Simulation summary

| Crystal | Space group | Case | Theory | Remark | Result | observed |
|---|---|---|---|---|---|---|
| Zr2Sn2PtS10 | P-3m1, no. 164 | - | r2SCAN+rVV10 | - | softest optical mode frequency at q = 0 (negative if unstable) 15.53 1/cm | - |
| SnMgSe2 | P6_3mc, no. 186 | +0.8% uniaxial deformation along [1-100] | HSE06 hybrid DFT | - | calculated Eg^dir 2.057 eV | - |
| Al2B2AsP3 | Pm, no. 6 | - | HSE06 hybrid DFT | - | volume per atom 16.2 Å³ per atom | - |
| AcTlSe2 | R-3m, no. 166 | - | DFT (PBEsol) | - | bulk modulus B0 38 GPa | - |
| Pd2Zn3 | P-3m1, no. 164 | - | HSE06 hybrid DFT | - | softest optical mode frequency at q = 0 (negative if unstable) 96.67 1/cm | - |
| TiNb6In | Pm-3 | - | DFT (PBEsol) | doubtful | λe-ph 0.888; average distance an electron travels between collisions at 300 K 1.434 nm | - |
| Ba3Sc2Cu2O5Te2 | I4/mmm, no. 139 | - | HISS | - | calculated Eg^dir 2.638 eV; hole eff. mass (directional harmonic avg.) 0.562 m_0; isotropic shear modulus μ (Hill approximation) 41.34 GPa; Hill-averaged Young's modulus 106.2 GPa; c11 162.5 GPa; c12 74.65 GPa | - |
| Mg5Se2Te3 | I-4m2 | +0.8% uniaxial strain along [001] | DFT-LDA | - | volume per atom 30.1 Å³ per atom | - |
| Ba2SrWO6 | C2/m, no. 12 | - | r2SCAN meta-GGA | without LO-TO splitting | highest phonon wavenumber at q = 0 (without LO–TO splitting) 812 1/cm | - |
| Ru2NiPdP2 | P-4m2, no. 115 | - | HSE06 hybrid DFT | - | highest Γ-point phonon frequency of the simulation cell 460.6 1/cm; E_mix (ref. RuPdP and RuNiP, both F-43m) 18.90 meV/atom | - |
| Y2Ti3MnAl4C2 | Fmmm | - | rMS-RPBEl | not the ground state | mean density of states in a window of roughly ±0.4 eV centred on EF 0.545 states/eV per atom; spin polarization P close to the Fermi level 18.14 %; max. atomic spin moment ms 2.615 μ_B | - |
| TiHg | P4/nmm, no. 129 | - | PET-MAD-S 1.6 (machine-learned potential) | without LO-TO splitting | highest phonon wavenumber at q = 0 (without LO–TO splitting) 292 1/cm | - |
| SiGe | P4322 | - | PBEsol on HSE06 bands with spin–orbit coupling | doubtful | electron mobility averaged over all directions at 300 K 375.3 cm² V⁻¹ s⁻¹; electron mobility in the ab plane at 300 K 419.4 cm² V⁻¹ s⁻¹; electron mobility parallel to c at 300 K 287.3 cm² V⁻¹ s⁻¹; electron mobility μe in the loading direction at T = 300 K 287.3 cm² V⁻¹ s⁻¹; mean electron mobility transverse to the applied stress at 300 K 419.4 cm² V⁻¹ s⁻¹ | - |
| ilmenite-type ZnSiO3 | R-3 | at 10 GPa | HISS | - | calculated E_gap 7.71 eV | - |
| Lu3ScS4F4 | I4mm | - | r2SCAN meta-GGA | - | volume per atom 15.0 Å³ per atom | - |
| ScZn2SbS6 | R3 | - | r2SCAN meta-GGA | doubtful | average high-frequency dielectric constant 10.44; mean long-wavelength refractive index 3.231 | - |
| Y2ScAlO6 | R-3, no. 148 | - | r2SCAN meta-GGA | doubtful: two programs disagree under PBEsol | average electron effective mass 1.00 m_0 | - |
| SnGe3S4 | Pm, no. 6 | - | GW (G₀W₀@PBEsol) | - | calculated Eg^dir 1.670 eV | Ge0.75Sn0.25S (Pnma): smallest direct gap 1.43 eV (nanostructure, diffuse reflectance) |
| KSrCO3F | P-6m2, no. 187 | -3% biaxial strain parallel to (0001) | DFT (PBEsol) | - | volume per atom 15.2 Å³ per atom | unstrained KSrCO3F (P-6m2): volume 16.07 Å³/atom (293 K, diffraction) |
| Nb2Mn | I4/mcm, no. 140 | - | r2SCAN meta-GGA | - | mean density of states in a window of roughly ±0.4 eV centred on EF 1.040 states/eV per atom; spin polarization P close to the Fermi level -8.33 %; max. atomic spin moment ms 2.258 μ_B | - |
| LiInSn2O6 | R3, no. 146 | - | SevenNet-0+D3(BJ) (machine-learned potential) | - | softest optical mode frequency at q = 0 (negative if unstable) 137.7 1/cm | - |
| HfReS2Te2 | P3m1, no. 156 | - | r2SCAN+rVV10 | - | volume per atom 23.7 Å³ per atom | - |
| LaZrB4 | P6/mmm | - | DFT (PBEsol) | - | calculated E_gap 0.00 eV | - |
| BaAg2SiSeS3 | Cm, no. 8 | - | HSE06 hybrid DFT | - | volume per atom 24.1 Å³ per atom | - |
| InGa2N3 | Imm2, no. 44 | - | r2SCAN meta-GGA | - | ΔHf -0.43 eV/atom | - |
| KNaTl2I4 | P2/m, no. 10 | - | DFT (PBEsol) | without LO-TO splitting | highest phonon wavenumber at q = 0 (without LO–TO splitting) 126 1/cm | - |
| cesium hexachlorozirconate | P-3m1, no. 164 | +1% uniaxial deformation along [1-100] | HSE06 hybrid DFT | without LO-TO splitting | highest phonon wavenumber at q = 0 (without LO–TO splitting) 320 1/cm | - |
| Ti2VSi2 | P4/mbm, no. 127 | -1% uniaxial deformation along [110] | MACE-MPA-0 (machine-learned potential) | - | softest optical mode frequency at q = 0 (negative if unstable) 120.5 1/cm | - |
| HfZrRu2Bi2 | P-4m2, no. 115 | - | DFT (PBEsol) | - | softest optical mode frequency at q = 0 (negative if unstable) 70.14 1/cm | - |
| La3ZnIn2 | P4/mmm, no. 123 | +1.5% biaxial strain parallel to (001) | HSE06 hybrid DFT | without LO-TO splitting | highest phonon wavenumber at q = 0 (without LO–TO splitting) 113 1/cm | - |
| CdInGaTe4 | I-4 | - | DFT (PBEsol) | without LO-TO splitting | highest phonon wavenumber at q = 0 (without LO–TO splitting) 210 1/cm | - |
| rock-salt tin monotelluride | - | +3% uniaxial deformation along [110] | DFT-LDA | - | calculated E_gap 0.00 eV | unstrained SnTe (Fm-3m): band gap 0.2 eV |